DFT results

[r2SCAN meta-GGA] Hf2GaSb3 (space group P-4m2, #115), at 1.5 GPa: unit cell dimension a = 3.892 Å, c = 8.640 Å, mass density = 10.05 g cm⁻³, average distance from each atom to its closest neighbor = 2.886 Å, shortest Hf–X distance (X in the first shell) = 2.953 Å, distance from Hf to its farthest first-shell neighbor = 3.071 Å [measured: Hf2GaSb3 (P-4m2) at ambient pressure: a = 3.898, c = 8.627 Å (X-ray powder diffraction)]
[WC] LiTiRhGe (space group F-43m, #216): lowest zone-center optical phonon frequency (negative if imaginary) = 197.2 cm^-1
[WC] HfTaNbIr (space group F-43m, #216) (remark: without LO-TO splitting): highest-frequency Γ mode without LO–TO splitting = 209 cm^-1
[PET-OMAD-S (machine-learned potential)] Pb3ZnSTe3 (space group R3m, #160): lowest zone-center optical phonon frequency (negative if imaginary) = 32.46 cm^-1